First-principles data

crystal & space group & functional & result & lab value \\
\hline
CsAgTe & P6₃/mmc, hexagonal & r²SCAN & net magnetic moment μ 0.00 μ_B/atom & - \\
CaOsAsF & P4/nmm & r²SCAN & density ρ 8.10 g/cm^3; formation energy with respect to competing phases 98 meV/atom; cohesion energy 5.36 eV per atom; density of states at the Fermi energy 0.22 per eV per atom & - \\
monoclinic NbTe2 & C2/m & r2SCAN+rVV10, from the Fermi surface & average plasma frequency 2.08 eV & - \\
RbKTa₂O₆ & Cm, monoclinic & PBE0 & net magnetic moment μ 0.00 μ_B/atom & - \\
Y₃Pd₂Si₃ & Cmcm, orthorhombic & r2SCAN+rVV10 & spin polarization of the current (negative for minority spin) 0.0 %; vF (rms) 4.03 10⁵ m/s; smallest principal value of the plasma frequency tensor 1.54 eV; ρλ 32.4 10⁻¹⁶ Ω m²; resistivity–mean free path product along the most favorable axis 24.9 10⁻¹⁶ Ω m²; product of bulk resistivity and mean free path along the least favourable axis 77.4 10⁻¹⁶ Ω m² & - \\
CuZn₂GaS₄ & I4̄, tetragonal & HSE & mean atomic volume 19.4 A^3/atom & CuZn2GaS4 (I-42m): volume = 19.03 Å³/atom (299 K, diffraction) \\
LuAlB₄ & Cmmm, orthorhombic & r²SCAN & net magnetic moment μ 0.00 μ_B/atom & - \\
ThAuSn & Imm2 & r²SCAN & formation energy per atom -0.70 eV per atom & - \\
SrRh₄Ga₆ & P6̄m2, hexagonal & r²SCAN & mean atomic volume 16.6 A^3/atom & - \\
Nb2O5 & P2/m & r2SCAN with independent particles and HSE06's gap, at 589 nm & birefringence at 589 nm (if below the direct band gap) 0.410; sub-direct-gap refractive index n(589 nm) 2.46 & - \\
cubic spinel Zn₂GeO₄ & Fd3̄m, cubic & r²SCAN & electron band mass 0.27 mₑ & - \\
AlOCl & Pmmn & r²SCAN & ion-clamped dielectric constant 2.91 & - \\